BaCu2Se2 (space group P-3m1) by DFT (r2SCAN) => volume 22.7 Å³/atom; vs lab value: BaCu2Se2 (Pnma): volume = 21.75 Å³/atom (diffraction)
Mo8Ti (space group I4/mmm) by DFT (r2SCAN) => volume 15.6 Å³/atom
AlSY3 (space group R-3m) by DFT (r2SCAN) => volume 27.0 Å³/atom
ordered Rb0.8K0.2H (space group R-3m) by DFT (r2SCAN) => volume 26.1 Å³/atom
Au2Ge2LaY (space group Imm2) by DFT-PBEsol => volume 22.0 Å³/atom
ordered Zn0.25Hg0.75Te (space group Pmn2_1) by PET-MAD-S 1.6 (machine-learned potential) => volume 33.6 Å³/atom
Br4Cs2Pb (space group C2/m) by DFT-PBEsol => volume 38.6 Å³/atom
Al2In2Mo2Sc (space group Imm2) by HISS => volume 18.0 Å³/atom
Co4Ni5Cu (space group Cm) by PET-OMat-S (machine-learned potential) => volume 10.9 Å³/atom
Pd5Sn (space group C2/m) by PET-MAD-S 1.6 (machine-learned potential) => volume 15.7 Å³/atom
MnSe4Sn (space group P2/m) by rVV10 => volume 24.6 Å³/atom
Pt3Ti2Zn2 (space group R-3m) by SevenNet-0 (machine-learned potential) => volume 16.5 Å³/atom
Al2As6Ga3In (space group C2) by DFT (r2SCAN) => volume 23.7 Å³/atom
MgZnO2 (space group Pmmn) by DFT-PBEsol => volume 9.5 Å³/atom
As2O7Zn2 (space group P-1) by DFT-PBEsol => volume 12.0 Å³/atom; vs lab value: As2O7Zn2 (C2/c): volume = 12.13 Å³/atom (240 K, diffraction)
La2Sb (space group P4/nmm) by PET-OMat-S (machine-learned potential) => volume 33.1 Å³/atom; vs lab value: La2Sb (I4/mmm): volume = 32.32 Å³/atom (diffraction)